Simulation summary

orthorhombic EuB2O4 (space group Pbcn) by r2SCAN → volume 12.2 Å³/atom; vs experiment: volume 12.34 Å³/atom (diffraction)
orthorhombic SrAu2Al5 (space group Immm) by r2SCAN → volume 19.5 Å³/atom
rhombohedral Zr14Al28C35N (space group R3), spin polarization neglected by r2SCAN → volume 11.8 Å³/atom
Li2Zn2TeO6 (space group C2/m) by r2SCAN → volume 10.5 Å³/atom
orthorhombic perovskite SrZrO3 (space group Pnma), spin polarization neglected by r2SCAN → volume 13.9 Å³/atom; vs experiment: SrZrO3 (Pnma): volume 13.79 Å³/atom (diffraction)
orthorhombic BaPt5Si2 (space group Immm) by r2SCAN → volume 17.8 Å³/atom
monoclinic CuV3O8 (space group C2/m) by r²SCAN+rVV10 → volume 11.8 Å³/atom
Ag3InGa2S6 (space group I-4) by HSE06+D3 → volume 21.8 Å³/atom
triclinic Na6U2Mo4O21 (space group P-1) by r2SCAN → volume 14.1 Å³/atom; vs experiment: volume 14.33 Å³/atom (diffraction)
monoclinic Ba2LaNbO6 (space group C2/m) by r2SCAN → volume 16.2 Å³/atom; vs experiment: volume 15.61 Å³/atom (300 K, diffraction)
monoclinic Sr5SnNb36O96 (space group C2) by r2SCAN → volume 13.0 Å³/atom
tetragonal Sc16Zr48C (space group I4/mmm), spin polarization neglected by r2SCAN → volume 23.2 Å³/atom
orthorhombic V3Mo13 (space group Amm2) by r2SCAN → volume 15.2 Å³/atom
tetragonal SrCu2O2 (space group I41/amd) by r²SCAN+rVV10 → volume 14.3 Å³/atom
orthorhombic AgInSnS4 (space group Imma) by r²SCAN+rVV10 → volume 22.3 Å³/atom
Lu3HgSn6 (space group Cmmm) by r²SCAN+rVV10 → volume 24.2 Å³/atom